GGA-PBEsol gives NbSTe [F-43m, cubic] (at the lattice parameters of PtSTe) a DOS within ~0.4 eV of E_F of 0.677 states/eV per atom, a c11 of 14.90 GPa, a c12 of 48.61 GPa and a c44 of -14.51 GPa.
r²SCAN predicts that α-GeTa₃ (at the lattice parameters of Ta₃Si) has a DOS within ~0.4 eV of E_F of 0.593 states/eV per atom, a G_VRH of 84.99 GPa, a VRH-averaged elastic modulus E of 227.6 GPa, a c11 of 325.4 GPa, a c12 of 212.3 GPa and a c13 of 160.0 GPa.
GGA-PBEsol gives Co₂Cu₇Sn₃ intermetallic [P3m1, trigonal] a DOS within ~0.4 eV of E_F of 0.544 states/eV per atom, a spin polarisation of the electronic states near the Fermi level of -22.59 % and a largest local spin magnetic moment μ_spin of 0.629 Bohr magnetons.
AM05 predicts that Cs₂FeF₆ (cesium iron fluoride) [P-3m1, trigonal] (FM ordering) has a DOS within ~0.4 eV of E_F of 0.374 states/eV per atom, a spin polarisation of the electronic states near the Fermi level of 65.64 % and a largest local spin magnetic moment μ_spin of 3.081 Bohr magnetons.
GGA-PBEsol gives Ni7GeSi6 [P4/mmm] a DOS within ~0.4 eV of E_F of 0.344 states/eV per atom.
rev-vdW-DF2 gives Cu₂Sn₂Te₃ (copper tin telluride) [P2₁/c, monoclinic] (external pressure of 4 GPa) a DOS within ~0.4 eV of E_F of 0.323 states/eV per atom.
HSE gives HfZrNb4Mo2C6 [Pm] a DOS within ~0.4 eV of E_F of 0.239 states/eV per atom.
r²SCAN gives Ba₇Sc₃N₂ (barium scandium nitride) [I4/mmm, tetragonal] a DOS within ~0.4 eV of E_F of 1.501 states/eV per atom.
r²SCAN gives TiIrSi (titanium iridium silicide) [Pnma, orthorhombic] (external pressure of 15 GPa) a DOS within ~0.4 eV of E_F of 0.578 states/eV per atom.
LDA predicts that MnFePtNi₉ intermetallic [P4mm, tetragonal] has a DOS within ~0.4 eV of E_F of 1.242 states/eV per atom, a spin polarisation of the electronic states near the Fermi level of -25.76 % and a largest local spin magnetic moment μ_spin of 2.952 Bohr magnetons.
r²SCAN gives Nb₂V₂Pt intermetallic [Cm, monoclinic] a DOS within ~0.4 eV of E_F of 1.086 states/eV per atom and a relative energy E_rel (reference: P2/m ordering) of -18.56 meV atom⁻¹.
optB88-vdW predicts that Ir10CuPd [P-6m2] has a DOS within ~0.4 eV of E_F of 1.168 states/eV per atom.
SOGGA gives C₁₀H₄Sb₂S₂ [P2₁/c, monoclinic] a DOS within ~0.4 eV of E_F of 0.090 states/eV per atom.
HSE06+D3(BJ) predicts that TiWS2Se2 [P-3m1] has a DOS within ~0.4 eV of E_F of 0.145 states/eV per atom.
GGA-PBEsol predicts that In₄Sb₂SeSn [Aem2, orthorhombic] has a DOS within ~0.4 eV of E_F of 0.106 states/eV per atom and a relative energy E_rel (reference: I-42m ordering) of 12.59 meV atom⁻¹.
GGA-PBEsol predicts that Cr₃Pd₇ intermetallic [C2/m, monoclinic] (FM ordering) has a DOS within ~0.4 eV of E_F of 1.146 states/eV per atom, a spin polarisation of the electronic states near the Fermi level of 60.37 % and a largest local spin magnetic moment μ_spin of 2.914 Bohr magnetons.
HSE gives MgAg2TeSe4 [Imma] (Imma order with 46% unlike pairs) a DOS within ~0.4 eV of E_F of 0.135 states/eV per atom.
GGA-PBEsol gives InSbTe₂ [P4/mmm, tetragonal] (remark: doubtful: the average over energy may be far from the value at the Fermi level itself, and can even change the other way) a DOS within ~0.4 eV of E_F of 0.393 states/eV per atom.
MS0 gives Sc₅Ge₃ (scandium germanide) [P6₃/mcm, hexagonal] (under biaxial strain of +3% in the (0001) plane) (remark: doubtful: the average over energy may be far from the value at the Fermi level itself, and can even change the other way) a DOS within ~0.4 eV of E_F of 0.623 states/eV per atom.
r²SCAN predicts that Cu6Fe2SnS8 [P-4m2] (+3% biaxial strain in the (001) plane, other dimensions held) (remark: not the ground state) has a DOS within ~0.4 eV of E_F of 0.467 states/eV per atom, a spin polarisation of the electronic states near the Fermi level of 22.06 %, a largest local spin magnetic moment μ_spin of 3.354 Bohr magnetons, a strain-induced change in total energy of 15.45 meV atom⁻¹ and an average in-plane stress (σ_xx + σ_yy)/2 (tensile > 0) of 4.536 GPa.
As measured, FePd (P4/mmm) has an ordered moment of 3.01 μB (for Fe, extrapolated from room temperature to 0 K, by neutron diffraction). r²SCAN gives L10 FePd (parallel magnetic moments) a DOS within ~0.4 eV of E_F of 0.651 states/eV per atom, a spin polarisation of the electronic states near the Fermi level of -63.33 % and a largest local spin magnetic moment μ_spin of 3.231 Bohr magnetons.
rMS-RPBEl gives Ag₂AlO₄ (silver aluminum oxide) [I4₁/a, tetragonal] (remark: doubtful: the average over energy may be far from the value at the Fermi level itself, and can even change the other way) a DOS within ~0.4 eV of E_F of 0.505 states/eV per atom.
rMS-RPBEl gives HfTi2Zn2Al2 [C2/m] (+2.25% biaxial strain in the (001) plane) (remark: doubtful: the average over energy may be far from the value at the Fermi level itself, and can even change the other way) a DOS within ~0.4 eV of E_F of 0.731 states/eV per atom.
HSE gives S₅Se₃Ti₂W₂ [P3m1, trigonal] a DOS within ~0.4 eV of E_F of 0.240 states/eV per atom.
r²SCAN gives Bi3RuSc2O9 [P-3m1] (on the lattice of Bi3RuFe2O9) a DOS within ~0.4 eV of E_F of 0.269 states/eV per atom, a spin polarisation of the electronic states near the Fermi level of -67.32 % and a largest local spin magnetic moment μ_spin of 0.900 Bohr magnetons.
GGA-PBEsol predicts that Ba₅YC₆ (barium yttrium carbide) [C2/m, monoclinic] (+0.75% uniaxial deformation along [010]) has a DOS within ~0.4 eV of E_F of 1.122 states/eV per atom, a strain-induced change in total energy of 0.074 meV atom⁻¹ and a uniaxial tensile stress (negative in compression) of 0.173 GPa.
GGA-PBEsol gives Gd3TiO [P-4m2] (on the lattice of Gd3ZrO) (remark: doubtful) a DOS within ~0.4 eV of E_F of 1.192 states/eV per atom, a G_VRH of 38.93 GPa, a VRH-averaged elastic modulus E of 97.72 GPa, a c11 of 102.5 GPa, a c12 of 44.06 GPa and a c13 of 48.89 GPa.
r²SCAN gives Mg₂Ga intermetallic [P-62c, hexagonal] (external pressure of 2 GPa) a DOS within ~0.4 eV of E_F of 0.305 states/eV per atom.
GGA-PBEsol gives Ba4Pb3O10 [I4/mmm] a DOS within ~0.4 eV of E_F of 0.456 states/eV per atom.
r²SCAN gives La2CoO4 [Cmce] (no spin) a DOS within ~0.4 eV of E_F of 0.315 states/eV per atom.
HSE06+D3(BJ) gives MoNbS₄ (molybdenum niobium sulfide) [Pmmn, orthorhombic] (at the lattice parameters of MoReS₄) a DOS within ~0.4 eV of E_F of 0.368 states/eV per atom.
GGA-PBEsol predicts that PdRu7Ge4 [P-3m1] has a DOS within ~0.4 eV of E_F of 0.751 states/eV per atom, a spin polarisation of the electronic states near the Fermi level of -14.69 % and a largest local spin magnetic moment μ_spin of 0.857 Bohr magnetons.